Simulation summary

Calculations on Rh2Co4Pt (R3m) with PET-OMat-S (machine-learned potential) yield a mean atomic volume of 12.8 Å^3/atom.

With r²SCAN, we obtain for MgPtAs (F4̄3m, no. 216) a mean atomic volume of 18.5 Å^3/atom.

As measured, CaO4Cl2 (Ccce) has a volume of 14.84 Å³/atom (293 K, diffraction). With HSE06+D3, we obtain for CaO₄Cl₂ (Ccce, no. 68) a mean atomic volume of 15.0 Å^3/atom.

Calculations on Pd6InSb (I4/mmm) with PBEsol yield a mean atomic volume of 15.9 Å^3/atom.

In the lab, MnAuSb (F-43m) shows a volume of 21.58 Å³/atom (diffraction). Calculations on MnAuSb (F4̄3m, no. 216) with SevenNet-l3i5 (machine-learned potential) yield a mean atomic volume of 22.5 Å^3/atom.

Calculations on BaCuAs (I4₁md, no. 109) with r²SCAN yield a mean atomic volume of 24.9 Å^3/atom.

With PET-OMat-S (machine-learned potential), we obtain for TaSi₃Ge₄ (P4̄3m, no. 215) a mean atomic volume of 23.3 Å^3/atom.

Calculations on Li₉Sb₂As (Immm, no. 71) with r²SCAN yield a mean atomic volume of 16.5 Å^3/atom.

Calculations on CuNi₅Ag₆Al₄ (Fmm2, no. 42) with MACE-MPA-0 (machine-learned potential) yield a mean atomic volume of 14.4 Å^3/atom.

Calculations on ZrTi₂Fe₃ (P4/mmm, no. 123) with r²SCAN yield a mean atomic volume of 13.7 Å^3/atom.

Calculations on Rb₂VCl₃F (Immm, no. 71) with r2SCAN+D3(BJ)-ATM (remark: not the ground state) yield a mean atomic volume of 24.8 Å^3/atom.

In experiments on SrO (Fm-3m), the volume is 17.19 Å³/atom (298 K, diffraction). With WC, we obtain for rock-salt strontium monoxide (Fm3̄m, no. 225) a mean atomic volume of 16.9 Å^3/atom.

With MACE-MPA-0 (machine-learned potential), we obtain for InAl₅P₂BiAs₃ (P1, no. 1) a mean atomic volume of 24.6 Å^3/atom.

Calculations on AgInSe₂O₈ (C2/m, no. 12) with HSE06 yield a mean atomic volume of 15.6 Å^3/atom.

With PBEsol, we obtain for Ta4BP (I422) a mean atomic volume of 14.3 Å^3/atom.

With PET-OMat-S (machine-learned potential), we obtain for SrCaCo₄N₄ (I422, no. 97) a mean atomic volume of 14.9 Å^3/atom.

When Pt3Ag (Pm-3m) is measured, the volume is 14.83 Å³/atom (diffraction). With vdW-DF3-opt1, we obtain for Pt₃Ag (R3̄m, no. 166) a mean atomic volume of 15.5 Å^3/atom.

Experiment gives MoO3 (Pnma) a volume of 12.69 Å³/atom (diffraction). Calculations on molybdic anhydride (Cc, no. 9) with PBEsol yield a mean atomic volume of 13.9 Å^3/atom.

Calculations on Sc3CP (Cmcm) with PBEsol yield a mean atomic volume of 16.1 Å^3/atom.

Calculations on calcium thiosilicate (Fddd, no. 70) with HSE06 yield a mean atomic volume of 24.3 Å^3/atom.

With PBEsol, we obtain for YNpH₄ (P4/mmm, no. 123) a mean atomic volume of 11.5 Å^3/atom.

Calculations on AgCuIn₂Te₂S₂ (Fmm2, no. 42) with PBEsol yield a mean atomic volume of 26.5 Å^3/atom.

Calculations on Mg₃LaY₂Zn₆In₃ (C2, no. 5) with PBEsol yield a mean atomic volume of 20.9 Å^3/atom.

With r²SCAN, we obtain for Cs₃PSe₂S (Cm, no. 8) a mean atomic volume of 37.0 Å^3/atom.